First-principles data

At the r2SCAN+rVV10 level, Ba5Nb4O15 [P-3m1] shows a mean atomic volume of 14.2 Å^3/atom. Experiment gives it a volume of 14.28 Å³/atom (298 K, diffraction). At the r2SCAN+DMFT at 600 K with no U on the anions, paramagnetic, at long wavelengths level, SrNi₂V₂O₈ [I4₁cd, no. 110] shows a long-wavelength refractive index from DMFT of 2.17. According to an optimally tuned hybrid (PBE-based), In₃O₃(BO₃) [Cm, no. 8] has a tuned fraction of short-range exact exchange of 23.9 % and a ⟨r²⟩ − ⟨r⟩² of the Wannier function used for tuning of 1.41 Å². According to r2SCAN+U, Reuss's bound at 300 K, Ca2NiWO6 [P21/c] has a K_R (300 K, r2SCAN+U) of 152.9 GPa. According to HSE06, lithium metagermanate (Li₂GeO₃) [C2/c, no. 15] has a magnetic moment per atom of 0.00 μB per atom. According to r2SCAN, L12 MnNi₃ has a width of the photon-energy range with indefinite permittivity of 0.00 eV, a chroma C* of 7, a lightness in CIE L*a*b* colour space of 83, a redness (a*) of -6, a b* of 2 and a lowest plasma energy ħω_p over all polarisations of 5.88 eV. At the r2SCAN, at 300 K with vibrations level, LaCoNiAs₂ [P4/nmm, no. 129] shows a mean atomic volume at room temperature (r²SCAN, lattice vibrations included) of 16.98 Å^3/atom. According to HSE06, CdAl₄As₄S [R3m, no. 160] has a lattice thermal conductivity along the most conductive direction at room temperature from the Boltzmann transport equation with HSE06 of 25.28 W/mK.